DFT results

Calculations on a (10-10)-oriented surface of CmCl₃ [P6₃/m] (12.7 Å thin film) with DFT-PBEsol yield a largest spin moment on one atom of 6.675 μB. With DFT-PBEsol, we obtain for a (11-20)-oriented surface of Co₂Cu₅ [R-3m] (3.7 Å thin film) a largest spin moment on one atom of 1.894 μB. With hybrid DFT (HSE06), we obtain for the (11-20) surface of InMnVF6 [P312] (11.0 Å film) a largest spin moment on one atom of 4.445 μB. With rev-vdW-DF2, we obtain for V₂CdBr₆ [C2/m] a largest spin moment on one atom of 2.617 μB. With r²SCAN+rVV10, we obtain for a (101)-oriented surface of K₂MnCl₄Br₂ [I4/mmm] (22.6 Å thin film) a largest spin moment on one atom of 3.067 μB. Calculations on a (11-20)-oriented surface of SrCuO₆I [P312] (5.1 Å thin film) with r²SCAN+D4 yield a largest spin moment on one atom of 0.000 μB. With DFT (LDA), we obtain for Cd4Sn8Zn4O15N [Cm] (remark: doubtful) a largest spin moment on one atom of 0.000 μB. Calculations on SrMgCuF₈ [Cm] with DFT-PBEsol yield a largest spin moment on one atom of 0.548 μB and a median energy of the optical transitions of 1.374 eV. With DFT-PBEsol, we obtain for BaAgNiF6 [C2] a largest spin moment on one atom of 1.087 μB. Calculations on Na₂US₃ [C2/m] with HISS yield a largest spin moment on one atom of 1.943 μB. With PBEsol+SOC, we obtain for an As atom occupying an O lattice site (next to 6 Sr) in BaSr₃O₄ [Pm-3m] (1 in every 16 substituted) (remark: doubtful: differences from other cells or methods may come from unequal k-meshes, smearings or other settings) a largest spin moment on one atom of 0.284 μB. With hybrid DFT (HSE06), we obtain for a (100)-oriented surface of Ba₂CuGe₂O₇ [P-42₁m] (4.2 Å thin film) a largest spin moment on one atom of 0.706 μB. With DFT-PBEsol, we obtain for Ba₂SrLaRuZnO₈ [Amm2] a largest spin moment on one atom of 1.404 μB and a hole mass (harmonic mean over directions) of 3.292 m_e. Experiment gives LiFePO4 (olivine, orthorhombic, Pnma) an ordered moment of 4.09 μB (for Fe, quoted from earlier work). With TM, we obtain for LiFePO4 [Cmcm] a largest spin moment on one atom of 3.611 μB. With DFT (r2SCAN), we obtain for Tl₂TiFCl₄ [P4/mmm] a largest spin moment on one atom of 0.740 μB. With hybrid DFT (HSE06), we obtain for ScV3O6 [R3] a largest spin moment on one atom of 1.882 μB.